YSrB2O6 in R-3, no. 148 was studied in WC (remark: doubtful: the average over energy may be far from the value at the Fermi level itself, and can even change the other way), where its density of states within about 0.2 eV of the Fermi level equals 0.803 states/eV per atom.
Pb3ZnSTe3 in R3m was studied in r2SCAN meta-GGA, where its density equals 6.243 g/cm³, its mean distance to the nearest neighbour equals 2.666 Å, its lattice constant a equals 8.741 Å, its lattice constant c equals 13.29 Å and its mean distance from the Pb site to its 4 nearest neighbours equals 3.079 Å.
Within r2SCAN meta-GGA, CaZnP in C2/m (+2% uniaxial strain along [010]) (remark: without LO-TO splitting) is found to have a highest zone-center phonon frequency of 286 cm-1.
zircon-type hafnium silicate (ε_biax = -1% in the (110) plane) was studied in DFT (PBEsol) (remark: without LO-TO splitting), where its highest zone-center phonon frequency equals 1021 cm-1. Measurements on unstrained HfSiO4 (I41/amd) find a highest zone-centre phonon of 1018 cm⁻¹ (Raman spectroscopy).
Sn3Ge3S2Se2Te2 in Cm was studied in MACE-MPA-0 (machine-learned potential), where its formation energy equals -0.3 eV/atom.
Cd3BeSe2Te2 in Cmm2, no. 35 was studied in DFT (PBEsol), where its volume equals 28 Å³/atom.
Within PBEsol+DMFT, CrAl3 in I4/mmm (remark: not the ground state) is found to have a largest lasting moment of a d shell in the paramagnet of 1.620 μB and a largest instantaneous moment of a d shell of 2.458 μB.
Hg2BeSSe2 in P3m1 was studied in HSE06 hybrid DFT, where its volume equals 24 Å³/atom.
Within DFT (PBEsol), Hf3N2 in R3m is found to have a density of states within about 0.2 eV of the Fermi level of 0.606 states/eV per atom, a Drude plasma energy (mean over directions) of 2.918 eV, a Drude plasma energy (in the basal plane) of 2.748 eV, a Drude plasma energy (along c) of 3.233 eV, a resistivity times mean free path, ρλ (mean over directions) of 18.02 10⁻¹⁶ Ω m² and a resistivity times mean free path, ρλ (in the basal plane) of 22.05 10⁻¹⁶ Ω m².
Within r²SCAN+rVV10, MnCaBr4Cl2 in C2, no. 5 is found to have a highest zone-centre vibration of the computed cell of 343.4 cm⁻¹, a largest spin moment on one atom of 3.135 μB and an energy of mixing from CaMnCl6 and CaMnBr6 in the C2 structure of -6.972 meV/atom.
SnAgSeF in P4/nmm, no. 129 was studied in RS-DDH, where its calculated band gap equals 1.5 eV.
Within r²SCAN+D3(BJ), Ta4Se3S5 in P3m1 is found to have a volume of 20 Å³/atom.
Within PET-MAD-S 1.6 (machine-learned potential), Rb2K3NaF6 in C2 is found to have a volume of 20 Å³/atom.
intermetallic VTi2W3 in P4/mmm, no. 123 was studied in DFT (PBEsol), where its density of states within about 0.2 eV of the Fermi level equals 1.390 states/eV per atom, its shear modulus (Hill average) equals 48.93 GPa, its Young's modulus (Hill average) equals 136.6 GPa, its elastic constant C11 equals 297.8 GPa, its elastic constant C12 equals 191.2 GPa and its elastic constant C13 equals 176.9 GPa.
Hf2TaW2N5 in P3m1 was studied in MACE-MPA-0 (machine-learned potential), where its bulk modulus equals 298 GPa.
AuKICl in R3m, no. 160 was studied in optPBE-vdW (remark: doubtful: it relaxed to a cell whose proportions differ from the given one's by over 8%), where its formation energy equals -1.1 eV/atom.